Simulation summary

1. PbRbCsBrI3 (Imm2, no. 44): r2SCAN computed band-gap energy 2.25 eV
2. Nb4Mo (I4/m): r2SCAN computed band-gap energy 0.00 eV
3. Al3CuNi4 (P4/mmm, no. 123): PBEsol computed band-gap energy 0.00 eV
4. RbSiH2 (C2), -1% biaxial strain in the (100) plane: WC computed band-gap energy 2.21 eV
5. double perovskite TaLa2NaO6, under +0.75% shear between [010] and [100]: r²SCAN+SOC computed band-gap energy 4.53 eV
6. In2Zn2MgO6 (R3m, no. 160): BEEF-vdW computed band-gap energy 0.91 eV
7. B3NP2 (Imm2, no. 44), +1.2% uniaxial strain parallel to [001]: v2-sregTM computed band-gap energy 0.79 eV
8. zinc telluride (F-43m, no. 216): DD-RSH-CAM computed band-gap energy 2.41 eV; vs measured: band gap 2.26 eV (298 K)
9. Cu4PdSb (F-43m, no. 216), under +2.25% shear between [001] and [110]: BEEF-vdW computed band-gap energy 0.00 eV
10. AgBSe2 (Cc, no. 9), at a pressure of 8 GPa: HSE06 (remark: doubtful) computed band-gap energy 0.52 eV
11. NaN3 (C2/m): GW (G0W0 from r²SCAN) computed band-gap energy 7.93 eV
12. AgMgBa (P4/nmm, no. 129): HISS computed band-gap energy 0.00 eV
13. InAgAuY (F-43m, no. 216): HSE06 computed band-gap energy 0.00 eV
14. LiY2Sb4 (P-4m2, no. 115): HSE06 computed band-gap energy 0.00 eV
15. ordered W0.5Mo0.5S2 (Amm2, no. 38): HSE06+D3(BJ) computed band-gap energy 1.36 eV; vs measured: W0.5Mo0.5S2 (alloy, P63/mmc): band gap 1.4 eV (photoluminescence at ambient conditions)
16. Ir7Fe (Fm-3m, no. 225): HISS (remark: not the ground state) computed band-gap energy 0.00 eV
17. Cd2HgS2Te (Cm): HSE06 computed band-gap energy 0.90 eV
18. TiNbRu3Ga (Amm2), -3% uniaxial strain along [001]: HSE06 computed band-gap energy 0.00 eV
19. ordered ZnSe0.25S0.5Te0.25 (Cm, no. 8): evGW0@r²SCAN computed band-gap energy 2.17 eV
20. AlCu6Zr (P4/mmm, no. 123): HSE06 computed band-gap energy 0.00 eV
21. SnAuSr (P4/nmm, no. 129), lattice parameters set to SrRhSn values: HISS computed band-gap energy 0.00 eV
22. BiGaCo2O6 (R3, no. 146): PBEsol+U+SOC (remark: not the ground state) computed band-gap energy 0.00 eV
23. AgMgCsSe2 (Cmme, no. 67): HSE06 computed band-gap energy 3.07 eV
24. CaYSn2 (Amm2): r2SCAN computed band-gap energy 0.00 eV